Calculated properties

PET-MAD-S 1.6+D3(BJ) (machine-learned potential) predicts that BaSrMgP2 in Cm has an E_form of -1.24 eV/atom.
SevenNet-0 (machine-learned potential) predicts that Cu3Au-type InNi3 has an E_form of -0.06 eV/atom. As measured, InNi3 (P63/mmc) has a formation enthalpy of -46.93 kJ/mol (298.15 K, experimental value quoted from Schmid).
PBEsol gives Ru4CaSr3P4 in I4mm an E_form of -0.88 eV/atom.
r2SCAN predicts that spinel silicon nitride has an E_form of -1.12 eV/atom. In the lab, it shows a formation enthalpy of -776 kJ/mol, or -1.149 eV/atom (powder, oxide melt drop solution calorimetry).
r2SCAN+SOC gives La2PdIrMg4 in Amm2 (remark: doubtful: it includes the strain energy of another functional's geometry) an E_form of -0.51 eV/atom.
HSE06 predicts that CoSc2 in I4/mcm has an E_form of -0.06 eV/atom. In the lab, it shows a formation enthalpy of -80.09 kJ/mol (powder, direct synthesis calorimetry).
TPSS predicts that In4P2AsSb in P3m1 has an E_form of -0.13 eV/atom.
r2SCAN predicts that HgCdMg2S2Se2 in Pmm2 has an E_form of -1.03 eV/atom.
LDA gives GaAl2PBi2 in P3m1 (remark: doubtful: it includes the strain energy of another functional's geometry) an E_form of 0.00 eV/atom.
vdW-DF-cx gives WPtMo2S8 in P-6m2 an E_form of -0.77 eV/atom.
r2SCAN predicts that Ru3V2Zr in P4/mmm has an E_form of -0.40 eV/atom.
HSE06 predicts that PbNb2 in I4/mmm has an E_form of 0.04 eV/atom.
PET-MAD-S 1.6 (machine-learned potential) predicts that AgCa2LiI6 in R3 has an E_form of -1.57 eV/atom.
rMS-RPBEl predicts that AlPd2Y in P63/mmc (remark: doubtful: it includes the strain energy of another functional's geometry) has an E_form of -0.98 eV/atom.
r2SCAN predicts that In5PAs3Sb in Imm2 has an E_form of -0.34 eV/atom.
LDA gives Mg2Ge2As3P in C2 an E_form of -0.25 eV/atom.
AM05 predicts that Au3Ta in Pmmn (remark: doubtful: it includes the strain energy of another functional's geometry) has an E_form of -0.06 eV/atom.
PET-OMat-S (machine-learned potential) gives Ga4Se2Te3S in P1 an E_form of -0.44 eV/atom.
PET-MAD-S 1.6 (machine-learned potential) gives InPd2Au in P4/mmm an E_form of -0.46 eV/atom.
r2SCAN+rVV10 gives InZr4AgC2 in P-6m2 an E_form of -0.70 eV/atom.
BLYP predicts that Cu2InScO4 in P2/m (remark: doubtful: it includes the strain energy of another functional's geometry) has an E_form of -1.86 eV/atom.
PET-OMat-S (machine-learned potential) predicts that ScYLi2Se4 in P2/m has an E_form of -1.65 eV/atom.
r2SCAN+D3(BJ) predicts that Mo2HfWS8 in P-6m2 has an E_form of -1.13 eV/atom.
PBEsol predicts that In2S2Se in Imm2 has an E_form of -0.52 eV/atom.